## In3Ga3P2As4 in P3m1, +2.4% biaxial strain in the (11-20) plane
r2SCAN results
volume: 26 Å³/atom

## Hf2MnNi2 in Immm
r2SCAN results
density of states within about 0.2 eV of the Fermi level: 0.851 states/eV per atom
spin polarisation near the Fermi level: -9.84 %
largest spin moment on one atom: 3.544 μB

## In$_3$Al$_2$BP$_6$ in P3m1, no. 156
HSEsol results
calculated band gap: 0.6 eV

## Cd$_3$Hg$_3$S$_2$Te$_4$ in Pm, no. 6
Stillinger-Weber (force field) results
bulk modulus: 48 GPa

## AgTmS$_2$ in R$\bar{3}$m, no. 166, lattice fixed to that of KTmS$_2$
PBEsol results
mean distance to the nearest neighbour: 2.858 Å
mean distance from the Ag site to its 6 nearest neighbours: 3.046 Å

## Hf2S2SeTe in Cm, Cm order with 50% unlike pairs
rVV10 results
volume: 26 Å³/atom

## tetragonal perovskite SrSnO$_3$, under an applied pressure of 3 GPa
PET-OMat-S (machine-learned potential) results
volume: 13 Å³/atom
experiment: SrSnO3 (Pnma) at ambient pressure: volume = 13.13 Å³/atom (diffraction)

## Pb$_3$SnSe$_3$Te in Amm2, no. 38, (001)-plane biaxial strain: -3%
r2SCAN results
remark: doubtful: two programs disagree under PBEsol
shortest distance from Sn to its first shell of neighbours: 2.981 Å
longest distance from Sn to its first shell of neighbours: 3.149 Å

## ZrFePt4 in F-43m
PBEsol results
magnetic moment: 0.5 μB/atom

## Hf$_2$NbGa in Cmcm, no. 63
LDA results
remark: doubtful: it includes the strain energy of another functional's geometry
formation energy: -0.3 eV/atom

## S in C2/c
rev-vdW-DF2 results
hole mass (harmonic mean over directions): 1.902 m_e

## InAl$_3$As$_3$P in Amm2, no. 38
PBEsol results
volume: 23 Å³/atom

## CrTeO6 in P4/mmm
r2SCAN results
density: 4.580 g/cm³
mean distance to the nearest neighbour: 1.825 Å
lattice constant a: 3.685 Å
lattice constant c: 7.358 Å
mean distance from the Te site to its 6 nearest neighbours: 1.856 Å

## LiVPtHg in F$\bar{4}$3m, no. 216, lattice fixed to that of LiVPtZn
LDA results
bulk modulus: 291 GPa

## Al$_6$Se$_5$S in P3m1, no. 156
rev-vdW-DF2 results
lowest optical phonon at the zone centre (negative if imaginary): 18.13 cm⁻¹

## Ba$_2$ZrTiN$_4$ in P4mm, no. 99
HSE06 results
lattice constant a: 4.047 Å
lattice constant c: 8.275 Å
density: 5.755 g/cm³
mean distance to the nearest neighbour: 2.182 Å